DFT results

We ran r²SCAN+rVV10 on Ba4Sb2F (space group I4/mmm) and found that its imaginary dielectric function ε2 (interband only) at 0.5 eV is 5.7, its imaginary dielectric function ε2 (interband only) at 0.75 eV is 7.3, its imaginary dielectric function ε2 (interband only) at 1 eV is 4.9, its imaginary dielectric function ε2 (interband only) at 1.25 eV is 1.8, its imaginary dielectric function ε2 (interband only) at 1.5 eV is 1.0 and its imaginary dielectric function ε2 (interband only) at 2 eV is 2.7.

We ran r2SCAN meta-GGA on F₆O₄STe₂ (space group No. 19) and found that its C44 is 8.9 GPa, its C55 is 7.2 GPa and its C66 is 6.5 GPa.

When Pd₂YZr (space group No. 123) is calculated with r2SCAN meta-GGA, the bare Drude plasma energy is 5.10 eV, the unscreened plasma energy (minimum over polarisation directions) is 4.25 eV, the lowest-energy plasmon is 11.26 eV, the plasmonic FOM (−Re ε/Im ε) at 633 nm is 0.41, the solar absorptance of an opaque sample is 42 % and the visible light transmission (VLT) through a 10 nm film is 42 %.

We ran r2SCAN meta-GGA on CdHf₃O₈Rb₂ (space group No. 160) and found that its energy offset between the first and second valence bands is 0.33 eV.

We ran r2SCAN meta-GGA on GePd (space group No. 194) and found that its NN Pd–Ge separation is 2.56 Å.

When TaRu2P (space group Pnma) is calculated with r2SCAN meta-GGA, the compression modulus is 277 GPa.

We ran r2SCAN meta-GGA on Na2SrInF8 (space group Pmmm) and found that its net magnetization is 0.08 μB/atom.

We ran r²SCAN+rVV10 on Ag₂Ca₃Sb₄Zn₂ (space group No. 164) and found that its imaginary dielectric function ε2 (interband only) at 0.5 eV is 3.0, its imaginary dielectric function ε2 (interband only) at 0.75 eV is 1.1, its imaginary dielectric function ε2 (interband only) at 1 eV is 0.85, its imaginary dielectric function ε2 (interband only) at 1.25 eV is 0.52, its imaginary dielectric function ε2 (interband only) at 1.5 eV is 1.5 and its imaginary dielectric function ε2 (interband only) at 2 eV is 7.0.

We ran r²SCAN+U on CrIn₂O₆Zn (space group No. 1) and found that its m(Cr) is 1.70 μB.

When Dy₂O₁₂W₃ (space group No. 15) is calculated with HSE06 hybrid DFT (remark: 4f levels left out), the computed smallest direct gap is 5.33 eV, the computed band gap with SOC is 5.20 eV and the computed smallest same-k valence-to-conduction gap with SOC is 5.27 eV.

We ran r2SCAN meta-GGA on AsGe₂Sc₆Te₃ (space group No. 12) and found that its 3d orbital population per Sc atom (occupied states) is 1.8, its occupied Sc 3d band center relative to the Fermi level is -2.59 eV, its 4s orbital population per Ge atom (occupied states) is 1.5, its occupied Ge 4s band center relative to the Fermi level is -8.51 eV, its 4p orbital population per Ge atom (occupied states) is 3.5 and its occupied Ge 4p band center relative to the Fermi level is -2.03 eV.

When Al₅FeTi (space group No. 123) is calculated with r2SCAN meta-GGA, the volume-specific absorption cross-section σ_abs/V of a small sphere in H₂O (400–700 nm) is 14 μm²/μm³ and the volume-specific absorption cross-section σ_abs/V of a small sphere in H₂O (700–1350 nm) is 5.1 μm²/μm³.

When HfSb2 (space group Pnnm) is calculated with r2SCAN meta-GGA, the computed VBM–CBM gap is 0.00 eV.

We ran r2SCAN meta-GGA on C₃Mn₂Ti₄Zn₃ (space group No. 15) and found that its net magnetization is 0.41 μB/atom.

We ran r2SCAN meta-GGA on B₄CrTa (space group No. 191) and found that its intensity reflection coefficient at 450 nm is 49 %, its intensity reflection coefficient at 550 nm is 55 %, its intensity reflection coefficient at 633 nm is 63 % and its intensity reflection coefficient at 650 nm is 63 %.

We ran r2SCAN meta-GGA on Lu₅Pt₃ (space group No. 193) and found that its D(EF) with spin-orbit interaction is 0.82 per eV per atom and its cohesive energy including spin-orbit coupling is 5.64 eV atom⁻¹.

We ran r²SCAN + SOC on C₁₂H₁₂Na₂O₁₄Rb₂ (space group No. 2) and found that its spin splitting ΔEVB is 0.00 meV, its coefficient α of the SOC-induced valence-band spin splitting is 0.00 eV Å, its conduction-band spin splitting is 0.00 meV and its conduction-band spin-splitting coefficient α is 0.00 eV Å.

We ran r2SCAN meta-GGA on MgSn₉Y₂ (space group No. 123) and found that its ⟨q_Bader⟩(Y) is 1.55 e, its ⟨q_Bader⟩(Mg) is 1.45 e and its ⟨q_Bader⟩(Sn) is -0.51 e.

When In₆LaMg (space group No. 123) is calculated with r2SCAN meta-GGA, the bare Drude plasma energy is 5.90 eV, the lowest-energy plasmon is 11.49 eV, the plasmonic FOM (−Re ε/Im ε) at 633 nm is 1.4, the solar absorptance of an opaque sample is 20 %, the visible light transmission (VLT) through a 10 nm film is 20 % and the width of the hyperbolic frequency range is 0.00 eV.

When CrSc₂Te₆Tl₃ (space group No. 12) is calculated with r²SCAN+rVV10, the net magnetization is 0.26 μB/atom.

We ran r2SCAN meta-GGA on HfNb2Zn (space group P4/mmm) and found that its imaginary dielectric function ε2 (interband only) at 0.5 eV is 96, its imaginary dielectric function ε2 (interband only) at 0.75 eV is 79, its imaginary dielectric function ε2 (interband only) at 1 eV is 49, its imaginary dielectric function ε2 (interband only) at 1.25 eV is 33, its imaginary dielectric function ε2 (interband only) at 1.5 eV is 29 and its imaginary dielectric function ε2 (interband only) at 2 eV is 25.

When AgBiSrTe₃ (space group No. 11) is calculated with r²SCAN+rVV10, the effective mass of electrons is 0.28 m0.

When coesite (O₂Si) is calculated with r²SCAN + SOC, the spin splitting ΔEVB is 0.00 meV, the coefficient α of the SOC-induced valence-band spin splitting is 0.00 eV Å, the conduction-band spin splitting is 0.00 meV and the conduction-band spin-splitting coefficient α is 0.00 eV Å.

When GeHf₂Sb (space group No. 194) is calculated with r2SCAN meta-GGA, the compression modulus is 115 GPa.

When CoGa₄PdSc₂ (space group No. 38) is calculated with r2SCAN meta-GGA, the magnitude of CQ(Pd) is 79.1 MHz and the highest zero-field quadrupole resonance frequency of the Pd nuclei is 23.7 MHz.

When As₄HfNi₃PdTiZr (space group No. 6) is calculated with r2SCAN meta-GGA, the 3d orbital population per Ni atom (occupied states) is 8.9, the occupied Ni 3d band center relative to the Fermi level is -2.29 eV, the 4d orbital population per Pd atom (occupied states) is 9.1, the occupied Pd 4d band center relative to the Fermi level is -4.10 eV, the 4s orbital population per As atom (occupied states) is 1.6 and the occupied As 4s band center relative to the Fermi level is -12.24 eV.

We ran r2SCAN meta-GGA on Ca₄GaPd (space group No. 15) and found that its electronic density of states at the Fermi level N(EF) is 0.60 per eV per atom.

We ran r²SCAN+rVV10 shifted to the HSE06 gap on Cs₂KTaTe₄ (space group No. 121) and found that its ordinary refractive index at 589 nm is 2.81 and its refractive index along the c axis at 589 nm is 2.63.

We ran r2SCAN meta-GGA on the Mössbauer hyperfine parameters of 99Ru in Ce₂Ru₂Sn (space group No. 65) and found that its isomeric shift of ruthenium referred to Ru metal is -0.05 mm/s, its nuclear quadrupole coupling constant of ruthenium is -1.36 mm/s, its electric field gradient Vzz at Ru is -17.6 ×10²¹ V/m² and its quadrupole asymmetry parameter for ruthenium is 0.28.

We ran r²SCAN+U on sarcopside Fe₃O₈P₂ and found that its average volume per atom is 11.7 Å³ per atom. When it is measured, the volume is 11.48 Å³/atom (10 K, diffraction).

We ran r2SCAN meta-GGA on In₅LaPt (space group No. 123) and found that its compression modulus is 71 GPa.

When K2TlPuBr6 (space group P21/c) is calculated with r²SCAN+U, the 5f orbital population per Pu atom (occupied states) is 5.3, the centre of gravity of the occupied Pu 5f states with respect to the top of the valence band is -0.58 eV, the 4p orbital population per Br atom (occupied states) is 5.5 and the centre of gravity of the occupied Br 4p states with respect to the top of the valence band is -1.97 eV.